DFT results

According to PBEsol, S1 Se1 Ti1 (Pc) has an average volume per atom of 25.5 A^3/atom.
At the r2SCAN level, Cd1 Cs1 Li1 Se2 (P2/c) shows an average volume per atom of 29.0 A^3/atom.
According to HISS+SOC, MgSn3N4 (Pm-3m) has an average volume per atom of 12.4 A^3/atom.
At the r2SCAN level, Pt2 Si2 Zr1 (I4/mmm) shows an average volume per atom of 16.1 A^3/atom.
At the SevenNet-l3i5 (machine-learned potential) level, Ca1 Co1 Ge1 (P4/nmm) (remark: doubtful: it relaxed to a cell whose proportions differ from the given one's by over 8%) shows an average volume per atom of 21.2 A^3/atom.
At the SevenNet-0 (machine-learned potential) level, Cl6 In1 Tl1 (R-3) shows an average volume per atom of 28.7 A^3/atom.
At the HSE06 level, Ta1 W7 (C2/m) shows an average volume per atom of 16.0 A^3/atom.
At the PBEsol level, Ba4 O10 Sn3 (I4/mmm) shows an average volume per atom of 14.9 A^3/atom.
According to r2SCAN, rock-salt strontium monoxide ((110) biaxial strain, ε = +3%) has an average volume per atom of 18.0 A^3/atom. Experiment gives unstrained SrO (Fm-3m) a volume of 17.19 Å³/atom (298 K, diffraction).
According to rVV10, C7H3F2As (P2_1/m) has an average volume per atom of 13.1 A^3/atom.
At the vdW-DF2 level, CaMg2Ir (Cmcm) shows an average volume per atom of 23.1 A^3/atom.
According to Stillinger-Weber (force field), ordered Cd0.25Hg0.75Te (I-42m) ((100) biaxial strain, ε = -1%) has an average volume per atom of 33.5 A^3/atom.
According to PBEsol, Cd1 Pb1 Se2 (I-42d) has an average volume per atom of 33.2 A^3/atom.
At the optPBE-vdW level, NiSb4Te7 (P-3m1) shows an average volume per atom of 31.5 A^3/atom.
According to PET-OMat-S (machine-learned potential), Li1 Ru1 Si1 Ta1 (F-43m) has an average volume per atom of 13.8 A^3/atom.
At the PBEsol level, Ge5 Nb2 Si1 Ta1 (C2) ((001) biaxial strain, ε = +1.2%) shows an average volume per atom of 15.9 A^3/atom.
At the r2SCAN level, CrN2 (chromium dinitride) (P-6m2) shows an average volume per atom of 7.9 A^3/atom.
According to PBEsol, As1 Ca1 Cu4 Sb1 (Cmmm) (under 3 GPa) has an average volume per atom of 15.9 A^3/atom.
According to PBEsol, Au4 In3 Sb2 Sn3 (R3m) ((0001) biaxial strain, ε = +1%) has an average volume per atom of 24.6 A^3/atom.
At the LDA level, Cd1 Na1 Pb1 Sb1 (F-43m) shows an average volume per atom of 26.0 A^3/atom.
At the WC level, PbSnSTe (P21/m) shows an average volume per atom of 28.7 A^3/atom.
At the r2SCAN+D3(BJ) level, ordered Hf0.5Zr0.5I2Cl (C2) ((001) biaxial strain, ε = -2%) shows an average volume per atom of 34.2 A^3/atom.
According to PBEsol, Ag1 F6 Fr2 (Fm-3m) has an average volume per atom of 21.3 A^3/atom.
According to PET-OMAD-S (machine-learned potential), ramsdellite-type titanium(IV) oxide has an average volume per atom of 11.3 A^3/atom. Experiment gives it a volume of 11.43 Å³/atom (diffraction).